We ran WC on α-cristobalite SiO2 (space group P41212) and found that its volume is 13.0 Å³ per atom. When it is measured, the volume is 14.27 Å³/atom (296 K, diffraction). We ran Buckingham (force field) on rutile TiO2 (space group P42/mnm) (at 6 GPa) and found that its volume is 9.9 Å³ per atom. In experiments on TiO2 (P42/mnm) at ambient pressure, the volume is 10.40 Å³/atom (diffraction).